formula	space group	case	expt.	functional	result
Mg3GaSn4	Pmmm	neutral H interstitial, 32-atom cell	-	PBEsol	density of states within about 0.4 eV of the Fermi energy 0.431 states/eV per atom
IrSi	P21/c	(010) slab, d_slab = 11.4 Å	IrSi (Pnma): work function 5.08 eV (photoemission in UHV)	r2SCAN+SOC	electron work function 4.8 eV